{"formula": "FeGeOTe", "sg": "P4/nmm", "xc": "HSE06", "theoretical least direct gap [eV]": 0.44}
{"formula": "K3Pu3TeS8", "sg": "R-3m", "xc": "HSE06", "theoretical least direct gap [eV]": 2.17}
{"formula": "LaB2O4F", "sg": "Pbca", "xc": "HSE06", "theoretical least direct gap [eV]": 7.65, "theoretical band gap with spin-orbit coupling [eV]": 7.62}
{"formula": "YOF", "sg": "P21/c", "lab value": "YOF (R-3m): band gap = 7.2 eV (powder)", "xc": "GW (G₀W₀@r²SCAN)", "theoretical least direct gap [eV]": 7.65, "quasiparticle weight at valence top": 0.79, "quasiparticle weight at conduction bottom": 0.87, "theoretical band gap with spin-orbit coupling [eV]": 7.51, "theoretical least direct gap with spin-orbit coupling [eV]": 7.65}
{"formula": "TlAg2RhCl8", "sg": "P2/m", "xc": "HSE06", "theoretical least direct gap [eV]": 1.30, "theoretical band gap with spin-orbit coupling [eV]": 1.31, "theoretical least direct gap with spin-orbit coupling [eV]": 1.31}
{"formula": "CaSnV2O8", "sg": "C2/m", "xc": "HSE06", "theoretical least direct gap [eV]": 5.07, "theoretical band gap with spin-orbit coupling [eV]": 4.66, "theoretical least direct gap with spin-orbit coupling [eV]": 5.07}
{"formula": "DyFeTeO6", "sg": "P-31c", "xc": "HSE06", "remark": "4f levels left out", "theoretical least direct gap [eV]": 3.92, "theoretical band gap with spin-orbit coupling [eV]": 3.87}
{"formula": "C16H12FeO2Se", "sg": "P-1", "xc": "r²SCAN+rVV10", "theoretical least direct gap [eV]": 1.67}
{"formula": "CsKPbO3", "sg": "Cmcm", "xc": "r2SCAN", "theoretical least direct gap [eV]": 1.82, "theoretical band gap with spin-orbit coupling [eV]": 1.82}
{"formula": "Ga3AsS3", "sg": "Cm", "xc": "GW (G₀W₀@r²SCAN)", "theoretical least direct gap [eV]": 2.26, "quasiparticle weight at valence top": 0.77, "quasiparticle weight at conduction bottom": 0.80, "theoretical band gap with spin-orbit coupling [eV]": 2.11, "theoretical least direct gap with spin-orbit coupling [eV]": 2.26}
{"formula": "Eu2O(OH)2", "sg": "P-3m1", "xc": "HSE06", "theoretical least direct gap [eV]": 1.37}
{"formula": "C14H12CuN2O8S2", "sg": "P-1", "xc": "HSE06", "theoretical least direct gap [eV]": 3.81}
{"formula": "Li2LaCeS4", "sg": "P2/m", "xc": "HSE06", "theoretical least direct gap [eV]": 2.72}
{"formula": "Li8Sb2Se", "sg": "Immm", "xc": "HSE06", "theoretical least direct gap [eV]": 1.28, "theoretical band gap with spin-orbit coupling [eV]": 1.15, "theoretical least direct gap with spin-orbit coupling [eV]": 1.24}
{"formula": "KWF5", "sg": "C2/c", "xc": "r²SCAN+U", "theoretical least direct gap [eV]": 2.75, "theoretical band gap with spin-orbit coupling [eV]": 2.66}
{"formula": "YNMO (Y2NiMnO6)", "sg": "C2/m", "xc": "HSE06", "theoretical least direct gap [eV]": 3.16}
{"formula": "delafossite copper tantalum nitride", "sg": "R-3m", "lab value": "optical gap = 1.5 eV (powder, diffuse reflectance)", "xc": "HSE06", "theoretical least direct gap [eV]": 1.75, "theoretical band gap with spin-orbit coupling [eV]": 1.45, "theoretical least direct gap with spin-orbit coupling [eV]": 1.74}
{"formula": "Ba2InPuO6", "sg": "P-1", "xc": "HSE06", "theoretical least direct gap [eV]": 2.82}
{"formula": "K2Be2Si6O15", "sg": "Cmc2_1", "xc": "HSE06", "theoretical least direct gap [eV]": 6.85, "theoretical band gap with spin-orbit coupling [eV]": 6.65}
{"formula": "Ba2ThUS6", "sg": "P2_1/c", "xc": "r²SCAN+rVV10", "theoretical least direct gap [eV]": 0.79, "theoretical band gap with spin-orbit coupling [eV]": 0.63}
{"formula": "TlScCl4", "sg": "P2/c", "xc": "r²SCAN+rVV10", "theoretical least direct gap [eV]": 3.65, "theoretical band gap with spin-orbit coupling [eV]": 3.54}
{"formula": "MnP3O9", "sg": "Cc", "xc": "HSE06", "theoretical least direct gap [eV]": 3.30}
{"formula": "Ba3Sb4Se9", "sg": "P2_1/c", "xc": "HSE06", "theoretical least direct gap [eV]": 1.51, "theoretical band gap with spin-orbit coupling [eV]": 1.35, "theoretical least direct gap with spin-orbit coupling [eV]": 1.43}
{"formula": "Fr2LaInCl6", "sg": "Fm-3m", "xc": "HSE06", "theoretical least direct gap [eV]": 3.86, "theoretical band gap with spin-orbit coupling [eV]": 3.72, "theoretical least direct gap with spin-orbit coupling [eV]": 3.83}
{"formula": "C21H13NOS2", "sg": "P-1", "xc": "HSE06", "theoretical least direct gap [eV]": 2.03, "theoretical band gap with spin-orbit coupling [eV]": 2.03}
{"formula": "Li2BaMnV2O8", "sg": "P-3", "xc": "HSE06", "theoretical least direct gap [eV]": 3.73}
{"formula": "Cu2CdSiSeS3", "sg": "Cm", "xc": "HSE06", "theoretical least direct gap [eV]": 2.09, "theoretical band gap with spin-orbit coupling [eV]": 2.09}
{"formula": "Pm2Cl3", "sg": "C2/m", "xc": "r²SCAN+rVV10", "remark": "4f levels left out", "theoretical least direct gap [eV]": 0.74}
{"formula": "Cs2TcBr4Cl2", "sg": "C2/m", "xc": "HSE06", "theoretical least direct gap [eV]": 2.91}
{"formula": "Cs2RaNb2O7", "sg": "C2/m", "xc": "HSE06", "theoretical least direct gap [eV]": 4.01, "theoretical band gap with spin-orbit coupling [eV]": 3.62, "theoretical least direct gap with spin-orbit coupling [eV]": 3.84}
{"formula": "Cs2PbZn2Se4", "sg": "C2/m", "xc": "HSE06", "theoretical least direct gap [eV]": 2.32, "theoretical band gap with spin-orbit coupling [eV]": 1.85, "theoretical least direct gap with spin-orbit coupling [eV]": 2.10}
{"formula": "KCuF5", "sg": "Imma", "xc": "HSE06", "theoretical least direct gap [eV]": 2.37}